Q: What does MS-B86bl give for the (010) surface plane of ordered GaP0.5As0.5 (space group #11) (film 5.9 angstroms in thickness)?
A: The CBM depth below vacuum is 4.67 eV.

Task: estimate the r²SCAN result for substitutional vanadium on the W site (next to 5 S and 1 Te) in a sheet of ordered WS1.5Te0.5 (1 in every 12 substituted) (remark: doubtful).
Answer: CBM depth below vacuum 5.67 eV

Task: estimate the GGA-PBEsol result for the (110) surface plane of In2SnS (space group #122) (film 6.6 angstroms in thickness).
Answer: CBM depth below vacuum 4.24 eV

Q: What does HSE12s give for the (110) surface plane of zinc-blende InP (film 6.2 angstroms in thickness)?
A: The CBM depth below vacuum is 4.44 eV.
Experiment gives it an electron affinity of 4.4 eV ((110) face, derived from the photoelectric threshold).